First-principles data

PET-OMat-S (machine-learned potential) run on MgZn2Se3 (space group I-4m2), -3% biaxial strain in the (001) plane finished: mean lattice thermal conductivity at 300 K = 11.90 W/(m K), lattice thermal conductivity across the c axis at 300 K = 13.22 W/(m K), mean lattice thermal conductivity at 300 K with a single isotope of each element = 12.44 W/(m K); vs experiment: unstrained MgZn2Se3 (alloy, P63mc): thermal conductivity 2.287 W/(m K) (295 K, photopyroelectric calorimetry)
HSE run on rhombohedral Al2GeMgO6 (space group No. 146) finished: computed smallest direct gap = 6.500 eV
GGA-PBEsol run on Mn3CoNi2 (space group P4/mmm) finished: volume = 11.6 Å³/atom
GGA-PBEsol run on trigonal Al4AsB2Sb5 (space group No. 156) (remark: without LO-TO splitting) finished: highest zone-center phonon frequency = 540 cm-1
HSE run on cubic HfMgPd2 (space group No. 225), biaxial ε_∥ = +2%, (111) plane finished: density of states within about 0.2 eV of the Fermi level = 0.454 states/eV per atom, mean Fermi velocity = 7.539 10⁵ m/s, energy relative to the unstrained cell = 7.732 meV/atom, mean in-plane stress, positive in tension = 3.656 GPa
MACE-MPA-0 (machine-learned potential) run on ZrTaNb2 (space group Fm-3m) finished: bulk modulus = 121 GPa
GGA-PBEsol run on rhombohedral Cd4PbSTe4 (space group No. 160) (remark: without LO-TO splitting) finished: highest zone-center phonon frequency = 253 cm-1
PET-OMat-S (machine-learned potential) run on Mg2YPd2 (space group I4/mmm) finished: formation energy = -0.63 eV/atom
LDA run on TiNb5 (space group Cmmm) finished: computed band gap = 0.00 eV
LDA run on rhombohedral Pb3Se2Te2Zn (space group No. 160) (remark: doubtful: it includes the strain energy of another functional's geometry) finished: formation energy = -0.36 eV/atom
GGA-PBEsol run on scheelite-type CaO4W, at 3 GPa finished: computed smallest direct gap = 4.072 eV
PET-OMAD-S (machine-learned potential) run on orthorhombic BCa2Co2Si (space group No. 71), biaxial ε_∥ = -2%, (100) plane finished: lowest optical phonon at the zone centre (negative if imaginary) = 99.37 cm⁻¹
PET-OMAD-S (machine-learned potential) run on orthorhombic Au2STe (space group No. 36) finished: volume = 23.8 Å³/atom
SOGGA run on Ta3Co (space group P4/mmm) finished: density of states within about 0.2 eV of the Fermi level = 0.893 states/eV per atom, mean Fermi velocity = 3.930 10⁵ m/s
r²SCAN run on tetragonal As8HfZr5 (space group No. 82) finished: formation energy = -1.05 eV/atom
HSE run on trigonal C6GeSi5 (space group No. 157), cell parameters taken from SnSi5C6 finished: computed band gap = 3.33 eV
HSE run on triclinic As3P5Re2 (space group No. 1) finished: formation energy = -0.25 eV/atom
mBEEF run on HfTiAu2 (space group P4mm) finished: volume = 17.6 Å³/atom
rVV10 run on AgZn2Al (space group I-4m2) finished: density of states within about 0.2 eV of the Fermi level = 0.333 states/eV per atom, mean Fermi velocity = 11.74 10⁵ m/s
LDA run on orthorhombic I4Li2NaTl (space group No. 65) finished: mean electron effective mass = 0.37 m_e
SevenNet-l3i5+D3(BJ) (machine-learned potential) run on monoclinic AgKO2 (space group No. 15) finished: formation energy = -0.67 eV/atom
r²SCAN run on rhombohedral K4Sb2Zn (space group No. 166) finished: lattice constant a = 6.002 Å, lattice constant c = 28.82 Å, density = 2.578 g/cm³, mean distance to the nearest neighbour = 3.108 Å, mean distance from Sb to its nearest neighbour = 2.472 Å
HSE run on tetragonal CoMo (space group No. 123), cell parameters taken from MoIr finished: density of states within about 0.2 eV of the Fermi level = 0.478 states/eV per atom, spin polarisation near the Fermi level = 12.30 %, largest spin moment on one atom = 2.038 μB
r²SCAN run on rhombohedral FGdO finished: lowest optical phonon at the zone centre (negative if imaginary) = 101.0 cm⁻¹